{"compound": "Mg₄SeTe₃", "space_group": "P3m1, #156", "system": "-0.5% biaxial strain in the (0001) plane", "method": "DFT (PBE)", "lattice parameter a [Å]": 4.497, "length of lattice vector c [Å]": 14.74, "calculated density [g cm⁻³]": 3.596, "mean nearest-neighbour (NN) spacing [Å]": 2.722, "minimum first-shell coordination distance d_min of Se [Å]": 2.590, "longest Se bond length in the first coordination shell [Å]": 2.683}
{"compound": "Ti₄AlN₃", "space_group": "P6₃/mmc, #194", "method": "DFT (PBEsol)", "lattice parameter a [Å]": 2.964, "length of lattice vector c [Å]": 23.24, "calculated density [g cm⁻³]": 4.891, "mean nearest-neighbour (NN) spacing [Å]": 2.164, "minimum first-shell coordination distance d_min of Al [Å]": 2.813, "longest Al bond length in the first coordination shell [Å]": 2.964, "lab value": "a = 2.988, c = 23.372 Å (Rietveld refinement of neutron and X-ray powder diffraction), density 4.7 g/cm³ (413 MAX phase)"}
{"compound": "W3S4Se2", "system": "sheet, +3% uniaxial strain along a shortest lattice vector, other dimensions held", "method": "Stillinger-Weber (force field)", "energy difference ΔE with respect to the unstrained lattice [meV per atom]": 9.999, "uniaxial stress (tension positive) [N/m]": 3.550}
{"compound": "VCo₃Si₈", "space_group": "Cmmm, #65", "method": "DFT (PBEsol)", "calculated density [g cm⁻³]": 4.743, "mean nearest-neighbour (NN) spacing [Å]": 2.308, "lattice parameter a [Å]": 7.394, "lattice constant b [Å]": 11.78, "length of lattice vector c [Å]": 3.637, "V-site bond length averaged over the 8 nearest neighbours [Å]": 2.454}
{"compound": "BeGeCTe", "space_group": "I2₁2₁2₁, #24", "method": "DFT (PBEsol)", "mean atomic volume [Å³ per atom]": 16.6}
{"compound": "CdZnTe2", "space_group": "R3m", "system": "+3.6% shear strain between [1-100] and [0001]", "method": "DFT (PBE)", "calculated band-gap energy [eV]": 0.56}
{"compound": "AlB₅P₆", "space_group": "Cm, #8", "method": "PET-OMAD-S (machine-learned potential)", "G_H [GPa]": 102.9, "Young's modulus (Voigt–Reuss–Hill average) [GPa]": 248.6}
{"compound": "LaPdRuSn₂", "space_group": "I4̄m2, #119", "system": "-0.8% uniaxial strain along [001]", "method": "DFT (PBEsol)", "DOS within ~0.2 eV of E_F [states/eV per atom]": 0.673, "energy difference ΔE with respect to the unstrained lattice [meV per atom]": 0.398, "uniaxial stress (tension positive) [GPa]": -0.594}